compound	symmetry	functional	volume per atom [Å3/atom]	experimental value
AlAs	-	r2SCANh	22.8	volume 22.67 Å³/atom (diffraction)
CuScSeS	P3m1	r2SCAN+rVV10	19.0	-
Rh₄GeSb₃	No. 6	r²SCAN	17.8	-
TaSr₂KO₅	No. 71	r2SCAN+rVV10	15.7	-
Mo₈SnCa₇Sr₈Ba₈O₄₈	No. 216	r²SCAN	14.3	-
CaTe₂O₅	No. 14	r²SCAN	17.1	volume 16.87 Å³/atom (293 K, diffraction)
TiHf₂N	No. 71	r²SCAN	16.2	-
NiCoB	No. 69	r2SCAN+rVV10	8.5	-
VZn6	R-3	r2SCAN+rVV10	14.2	-
Ga₂Mg₃O₆	No. 26	r²SCAN	9.6	-
V₂₄Al₇BO₇₂	No. 2	r²SCAN	14.4	-
Mn₂CoLi₃O₆	No. 5	r²SCAN	8.8	-